We ran r2SCAN+D3(BJ) on MnBi2Te4 (R-3m) and found that its volume per atom is 31.8 A^3/atom. Experiment gives it a volume of 31.69 Å³/atom (diffraction).
We ran MACE-MPA-0 (machine-learned potential) on Lu2Al2GeSi (Imm2) and found that its volume per atom is 19.8 A^3/atom.
We ran DFT (r2SCAN) on MgCd2S3 (Cm) and found that its volume per atom is 24.4 A^3/atom.
We ran DFT (PBE) on CdFeCoSb2P6O24 (R3) and found that its volume per atom is 13.1 A^3/atom.
When B1 TaC is calculated with DFT (LDA), the volume per atom is 10.7 A^3/atom. Experimentally, it has a volume of 11.04 Å³/atom (diffraction).
When MnVO4 (P2_1/c) is calculated with MACE-MPA-0 (machine-learned potential), the volume per atom is 10.7 A^3/atom.
When Cd2P3Cl (C2/c) is calculated with DFT (PBE), the volume per atom is 23.2 A^3/atom. Experiment gives Cd2P3Cl (Cc) a volume of 22.13 Å³/atom (diffraction).
We ran DFT (r2SCAN) on Ga3AsSbP (Cm) and found that its volume per atom is 23.7 A^3/atom.
We ran DFT (PBEsol) on MgZnO2 (R-3m) and found that its volume per atom is 9.5 A^3/atom.
When Sc2AsPO8 (I-4m2) is calculated with DFT (LDA), the volume per atom is 10.7 A^3/atom.
We ran DFT (PBE) on Hf6C5 (C2/m) and found that its volume per atom is 13.7 A^3/atom.
When hexagonal diamond Si (P63/mmc) is calculated with PET-MAD-S 1.6 (machine-learned potential), the volume per atom is 20.2 A^3/atom. Experimentally, Si (Fd-3m) has a volume of 20.02 Å³/atom (298 K, diffraction).
We ran LAK on V2WO8 (P2) and found that its volume per atom is 13.1 A^3/atom.
When CdHgS2 (Cm) is calculated with rev-vdW-DF2, the volume per atom is 26.4 A^3/atom.
We ran PET-OMat-S (machine-learned potential) on NiPd3GeSi3 (Pm) and found that its volume per atom is 14.7 A^3/atom.
When Zn2TeS (P-4m2) is calculated with DFT (PBEsol), the volume per atom is 23.4 A^3/atom.